First-principles data

| Crystal | Space group | Case | Method | Cell volume per atom [Å³ per atom] | expt. |
|---|---|---|---|---|---|
| TaMoN | P4/nmm | -2.25% biaxial strain in the (110) plane | MACE-MPA-0 (machine-learned potential) | 11.9 | unstrained TaMoN (P4/nmm): volume 12.34 Å³/atom (diffraction) |
| SrZrO<sub>3</sub> | Cm | - | SevenNet-0 (machine-learned potential) | 15.5 | SrZrO3 (Pnma): volume 13.79 Å³/atom (diffraction) |
| Mg<sub>2</sub>SSe | P-4m2 | +1.2% biaxial strain in the (001) plane | LDA | 23.6 | - |
| SnGeSi<sub>2</sub>O<sub>8</sub> | Pmmm | +0.8% uniaxial strain along [010] | rSCAN | 9.3 | - |
| ZrPtS<sub>2</sub>Se<sub>2</sub> | P2/m | - | r2SCAN+D3(BJ)-ATM | 22.6 | - |
| GeBr4 | P21/c | - | LDA | 30.6 | volume 34.68 Å³/atom (93 K, diffraction) |
| Zr<sub>2</sub>Y | R-3m | - | PBEsol | 24.7 | - |
| K<sub>2</sub>Be<sub>2</sub>AsSb | P-6m2 | - | PBE | 25.7 | - |
| Sc4YAl2N7 | R3m | at 12 GPa | PBE | 10.5 | - |
| PbCdO<sub>2</sub> | C2/m | - | rev-vdW-DF2 | 16.2 | - |
| SrZn<sub>2</sub>Ge<sub>2</sub> | I4/mmm | +1% uniaxial strain along [100] | PBEsol | 19.9 | - |
| D022 TiAl<sub>3</sub> | - | - | vdW-DF-cx | 15.8 | - |
| AgCuAl<sub>2</sub> | R3m | - | PET-OMat-S (machine-learned potential) | 15.5 | - |
| AlB<sub>3</sub>N<sub>2</sub>As<sub>2</sub> | Imm2 | - | PBE+D3(BJ) | 14.9 | - |
| Al<sub>4</sub>NAs<sub>3</sub> | Cmmm | - | PET-OMAD-S (machine-learned potential) | 15.7 | - |
| Cu<sub>2</sub>Al<sub>2</sub>SbPCl<sub>2</sub> | C2 | +0.8% biaxial strain in the (100) plane | PBE | 26.1 | - |
| AlSb | Immm | - | WC | 22.6 | AlSb (F-43m): volume 28.86 Å³/atom (diffraction) |
| CdZnW4O10 | Amm2 | - | PBEsol | 13.7 | - |
| InSe | I4/mcm | - | WC | 26.7 | - |
| LuNaSSe | I4<sub>1</sub>md | +1% uniaxial strain along [110] | PET-MAD-S 1.6 (machine-learned potential) | 22.5 | - |
| In<sub>2</sub>SeS | P3m1 | - | MACE-MPA-0+D3(BJ) (machine-learned potential) | 28.7 | - |
| Al<sub>4</sub>P<sub>2</sub>AsSb | Pmm2 | - | LDA | 22.5 | - |
| SiC | P-6m2 | +2% uniaxial strain along [1-100] | r2SCAN+rVV10 | 14.2 | unstrained SiC (R3m): volume 10.35 Å³/atom (diffraction) |
| Ni<sub>3</sub>Au<sub>2</sub>Cd<sub>3</sub> | Pmmm | -0.8% biaxial strain in the (001) plane | PBE | 15.9 | - |